formula & symmetry & case & method & calculated smallest valence-to-conduction band gap at the same k-point [eV] & lab value \\
\hline
(110) tetragonal ordered AgCl$_{0.5}$Br$_{0.5}$ surface & I$\bar{4}$2d, #122 & 10.6 Å thick film & HSE & 2.739 & - \\
monoclinic SrSn$_{2}$Te$_{3}$ & C2/m, #12 & - & N12 & 0.822 & - \\
cubic cesium hexafluoroplatinate(IV) (Cs$_{2}$PtF$_{6}$) & Fm$\bar{3}$m, #225 & (110) facet, 12.7 Å thick film & PBE0@PBE & 5.384 & - \\
(110) chalcopyrite BeGeN$_{2}$ surface & - & 4.4 Å thick film & HSE12 & 2.679 & bulk BeGeN2 (Pmc21): band gap 4.9 eV (powder, diffuse reflectance) \\
(001) orthorhombic BaAg$_{2}$HfSe$_{4}$ surface & I222, #23 & 12.8 Å thick film & sX-LDA & 1.896 & - \\
monoclinic In$_{2}$AlP$_{3}$ & Cm, #8 & - & HSE & 2.154 & - \\
InGaSb2 & Pmc21 & (110) surface, 7.7 Å film & GW (G0W0@PBEsol) & 1.413 & bulk Ga0.5In0.5Sb (alloy, F-43m): band gap 0.43 eV \\
Tl2PdClBr3 & Amm2 & (010) surface, 15.2 Å film & HSE & 2.236 & - \\
rhombohedral magnesium telluride (MgTe) & R$\bar{3}$m, #166 & two-dimensional crystal, 2L & GW (G0W0@r²SCAN) & 4.689 & bulk MgTe (zincblende, F-43m): band gap 3.4 eV (direct, low temperature) \\
(11$\bar{2}$0) trigonal In$_{2}$AlNAs$_{2}$ surface & P3m1, #156 & 7.9 Å thick film & HSEsol & 1.128 & - \\
MgZnO2 & Pmc21 & (010) surface, 11.2 Å film & HSE06@PBE & 3.492 & MgZnO2 (alloy, P63mc): band gap 4.5 eV (film) \\
monoclinic Zr$_{2}$Sn$_{2}$S$_{7}$Se & Pm, #6 & two-dimensional crystal, 1 monolayer & r²SCAN+D3(BJ) & 0.808 & - \\